First-principles data

Task: estimate the SCAN result for PdS (P42/mmc).
Answer: volume 18.6 Å³/atom
When PdS (P42/m) is measured, the volume is 17.07 Å³/atom (diffraction).